- CsLuCdTe3 (space group Cmcm): r²SCAN+rVV10 bulk over shear modulus 1.49, longitudinal sound speed 2.65 km/s, transverse sound speed 1.58 km/s, mean sound speed 1.75 km/s, Debye temperature 158 K, minimum lattice thermal conductivity 0.30 W/(m K)
- Sb2Te3 (space group P-3m1): r²SCAN+rVV10 bulk over shear modulus 1.86, longitudinal sound speed 2.87 km/s, transverse sound speed 1.61 km/s, mean sound speed 1.79 km/s, Debye temperature 165 K, minimum lattice thermal conductivity 0.33 W/(m K) [lab value: Sb2Te3 (R-3m): longitudinal speed of sound 2900 m/s (bulk reference value), transverse speed of sound 1.75 km/s (polycrystal, 300 K, resonant ultrasound), mean speed of sound 1.85 km/s (powder, 20 K, Debye average from the Debye level in nuclear inelastic scattering), Debye temperature 160 K]
- V2I3Br (space group C2/m): r²SCAN+U+rVV10 bulk over shear modulus 1.61, longitudinal sound speed 2.62 km/s, transverse sound speed 1.53 km/s, mean sound speed 1.70 km/s, Debye temperature 160 K, minimum lattice thermal conductivity 0.32 W/(m K)
- Ba3V2Se8 (space group R-3m): r²SCAN+rVV10 bulk over shear modulus 2.57, longitudinal sound speed 3.44 km/s, transverse sound speed 1.74 km/s, mean sound speed 1.95 km/s, Debye temperature 189 K, minimum lattice thermal conductivity 0.41 W/(m K)
- BaZn3V2O8(OH)2 (space group R-3m): r²SCAN bulk over shear modulus 2.63, longitudinal sound speed 5.73 km/s, transverse sound speed 2.88 km/s, mean sound speed 3.23 km/s, Debye temperature 422 K, minimum lattice thermal conductivity 1.2 W/(m K)
- RbGdP4O12 (space group P2_1/c): r²SCAN bulk over shear modulus 1.70, longitudinal sound speed 5.35 km/s, transverse sound speed 3.08 km/s, mean sound speed 3.42 km/s, Debye temperature 426 K, minimum lattice thermal conductivity 1.1 W/(m K)
- Gd2CuO4 (space group I4/mmm): r²SCAN bulk over shear modulus 2.30, longitudinal sound speed 5.49 km/s, transverse sound speed 2.88 km/s, mean sound speed 3.22 km/s, Debye temperature 411 K, minimum lattice thermal conductivity 1.1 W/(m K)
- La4FeOS6 (space group Cm): r²SCAN bulk over shear modulus 2.95, longitudinal sound speed 4.50 km/s, transverse sound speed 2.18 km/s, mean sound speed 2.44 km/s, Debye temperature 257 K, minimum lattice thermal conductivity 0.61 W/(m K)